Simulation summary

Q: What does SevenNet-0 (machine-learned potential) give for V substituting for Pt (site 1 of 3) in a sheet of Pt4SSe7 (1 in 8)?
A: The substitutional energy is -1.08 eV.

Task: estimate the PET-OMAD-S (machine-learned potential) result for ReSi (P2₁3).
Answer: V/N 13.5 Å^3/atom
Experiment gives it a volume of 13.61 Å³/atom (diffraction).